formula & symmetry & case & theory & remark & result & experiment \\
\hline
tetragonal YBaCuFeO$_{5}$ & P4mm & +2% [001] uniaxial strain & PET-OMat-S (machine-learned potential) & not the ground state & volume 13.7 Å³ per atom & - \\
tetragonal Au$_{2}$WS$_{4}$ & I-42m & - & r2SCAN+rVV10 & - & hole effective mass (harmonic mean over directions) 0.582 m_e & - \\
CdBeZn2S4 & P3m1 & +4.5% shear strain between [1-100] and [0001] & PBEsol & without LO-TO splitting & highest-frequency Γ mode without LO–TO splitting 583 cm-1 & - \\
C15 ZrCo2 & Fd-3m & - & r2SCAN & - & room-temperature resistivity 45.2 μΩ-cm & - \\
orthorhombic MgO$_{2}$ (magnesium peroxide) & Pnnm & - & HSE06 & - & calculated energy band gap 5.65 eV & MgO2 (Pa-3): optical gap = 4.41 eV (nanostructure, UV-Vis absorption) \\
rhombohedral RhAl$_{3}$S$_{6}$ & R-3 & ε = +1.6% along [0001], all other strain components zero & PET-OMat-S (machine-learned potential) & - & ΔE vs. the undeformed cell 1.822 meV per atom; uniaxial tensile stress (negative in compression) 1.909 GPa & - \\
CuInSTe & I212121 & - & MACE-MPA-0+D3(BJ) (machine-learned potential) & - & ΔE$_{f}$ -0.33 eV/atom & - \\
triclinic Ge$_{3}$Se$_{4}$O$_{2}$ & P1 & - & SCAN & doubtful: it includes the strain energy of another functional's geometry & energy relative to the composition-weighted average of GeO$_{2}$ and GeSe$_{2}$ in their P3121 forms 82.45 meV per atom & - \\
tetragonal SrSnN & P4/nmm & - & r2SCAN & - & volume 21.2 Å³ per atom & - \\
monoclinic MnPt$_{2}$Ni$_{2}$ & C2/m & - & SevenNet-0 (machine-learned potential) & not the ground state & ΔE$_{f}$ -0.19 eV/atom & - \\
orthorhombic BiCuO$_{4}$ & Cmmm & (001)-plane biaxial strain: +1% & WC & - & density of states within about 0.2 eV of the Fermi energy 0.404 states/eV per atom & - \\
tetragonal BaAgAl$_{3}$ & I4mm & - & r2SCAN & doubtful & c-axis unscreened plasma energy 4.282 eV & - \\
SnGe5N8 & Pm & - & r2SCAN & - & average distance from Ge to its 4 nearest neighbors 1.850 angstrom & - \\
tetragonal BaY$_{2}$O$_{2}$ & I4/mmm & - & HISS & - & compression modulus 37 GPa & - \\
tetragonal Sc$_{3}$ZnAlIn & I4/mmm & - & PET-MAD-S 1.6 (machine-learned potential) & - & compression modulus 73 GPa & - \\
tetragonal Ti$_{2}$RuZn & P4/mmm & +1% [001] uniaxial strain & HSE06 & without LO-TO splitting & highest-frequency Γ mode without LO–TO splitting 313 cm-1 & - \\
ThCr2Si2-type LaCo$_{2}$P$_{2}$ & - & at a pressure of 6 GPa & optB88-vdW & - & density of states within about 0.2 eV of the Fermi energy 0.705 states/eV per atom; spin polarization P close to the Fermi level 32.82 %; maximum spin magnetic moment on a single atom 0.488 μ_B & LaCo2P2 (tetragonal, I4/mmm) at ambient pressure: ordered moment = 0.4 μB (for Co) \\
NaGaO2 & I-42d & - & PBEsol & without LO-TO splitting & highest-frequency Γ mode without LO–TO splitting 710 cm-1 & - \\
tetragonal MgC$_{2}$ (magnesium acetylide) & P4$_{2}$/mnm & - & BEEF-vdW & without LO-TO splitting & highest-frequency Γ mode without LO–TO splitting 1929 cm-1 & - \\
rhombohedral ordered Cd$_{0.2}$Hg$_{0.6}$Zn$_{0.2}$S & R3m & - & PBEsol & - & compression modulus 63 GPa & - \\
orthorhombic ordered Si$_{0.5}$Ge$_{0.5}$ & Amm2 & sheared by +3% between the [100] and [001] axes & Tersoff (force field) & - & frequency of the lowest Γ-point optical mode (negative values denote imaginary frequencies) 123.6 cm-1 & - \\
chalcopyrite ZnSnN2 & I-42d & - & LDA & doubtful: the gap is so narrow that the bands may be crossed or inverted & calculated energy band gap 0.08 eV & - \\
trigonal ordered MgPbS$_{0.5}$Se$_{1.5}$ & P3m1 & - & HSE06 & - & ΔE$_{f}$ -0.90 eV/atom & - \\
tetragonal CoNi$_{2}$Ga & P4/mmm & -2% [001] uniaxial strain & WC & - & density of states within about 0.2 eV of the Fermi energy 1.212 states/eV per atom; ⟨v$_{F}$⟩ 1.853 10⁵ m/s; spin polarization P close to the Fermi level -75.66 %; maximum spin magnetic moment on a single atom 1.359 μ_B & - \\